Benchmark for KReO4 (I41/a)

Volume. Calculations give 16.3 Å³/atom with r²SCAN+rVV10, 16.91 Å³/atom with DFT-r2SCAN, 18.37 Å³/atom with DFT-PBE and 17.8 Å³/atom with DFT-HSE06. Experiment gives 16.92 Å³/atom (diffraction).

Lattice constant a. Calculations give 5.697 Å with DFT-r2SCAN. Measurements give 5.674 Å (powder XRD).

Bulk modulus. Calculations give 25 GPa with DFT-r2SCAN, 18 GPa with DFT-PBE and 30 GPa with r²SCAN+rVV10. In the lab it is 18 GPa.